[DFT (PBEsol)] ZrNI, sheet: ionization potential = 5.1 eV
[EAM (force field)] WAg3 in I4/mmm (remark: doubtful: it relaxed to a cell whose proportions differ from the given one's by over 8%): lowest optical phonon at the zone centre (negative if imaginary) = 111.3 cm⁻¹
[revPBE] ordered AlSe0.5S0.5, ultrathin sheet, +3% equibiaxial in-plane strain (remark: doubtful): electron affinity = 3.9 eV
[DFT (PBEsol)] GaAl2Sb3 in I-4m2: bulk modulus = 53 GPa
[DFT (r2SCAN)] KInHf2O6 in P4/mmm, external pressure of 7.5 GPa: change in volume = -3.960 %
[GFN1-xTB (tight binding)] nevskite (bismuth monoselenide), under biaxial strain of -3% in the (0001) plane: energy relative to the unstrained cell = 11.30 meV/atom, mean in-plane stress, positive in tension = -2.292 GPa
[DFT (PBEsol)] ordered Ga0.5Al0.5Sb in P-4m2: elastic constant C33 = 80.46 GPa, elastic constant C44 = 37.87 GPa, Poisson's ratio (Hill average) = 0.262, Vickers hardness (empirical estimate) = 4.538 GPa, longitudinal speed of sound in a polycrystal = 4.370 km/s, transverse speed of sound in a polycrystal = 2.482 km/s [experimental value: Ga0.5Al0.5Sb (alloy, F-43m): Knoop hardness 335 kgf/mm² (polycrystal)]
[DFT (PBE)] Y2Au2MgSn in P3m1: volume = 24 Å³ per atom
[hybrid DFT (HSE06)] Ga5AlAs6 in R3, under biaxial strain of +1.2% in the (0001) plane: calculated smallest direct gap = 1.011 eV
[PET-OMAD-S+D3(BJ) (machine-learned potential)] Sc5Al2N7 in R-3m: energy of formation = -2.0 eV per atom
[PBE+D3(BJ)] Mo3ReS5Se3 in Cm, under biaxial strain of +2.4% in the (100) plane: energy relative to the unstrained cell = 12.82 meV/atom, mean in-plane stress, positive in tension = 4.545 GPa
[DFT (PBE)] Pb4CdSe3Te2 in Cm: hole mass (harmonic mean over directions) = 0.296 m_e, shear modulus (Hill average) = 13.40 GPa, Young's modulus (Hill average) = 36.38 GPa, Poisson's ratio (Hill average) = 0.357, longitudinal speed of sound in a polycrystal = 2.789 km/s
[DFT (LDA)] L12 TaIr3 in Pm-3m: volume = 14 Å³ per atom [experimental value: volume 14.70 Å³/atom (diffraction)]
[HSE03] Cu4TiS4 in I-42m, external pressure of 10 GPa: calculated band gap = 2.2 eV
[MACE-MPA-0+D3(BJ) (machine-learned potential)] KCuO in I4/mmm: volume = 19 Å³ per atom [experimental value: volume 19.82 Å³/atom (diffraction)]
[PET-OMAD-S (machine-learned potential)] cubic perovskite strontium titanium trioxide, under biaxial strain of +1.6% in the (001) plane: volume = 12 Å³ per atom [experimental value: unstrained SrTiO3 (Pm-3m): volume 11.91 Å³/atom (diffraction)]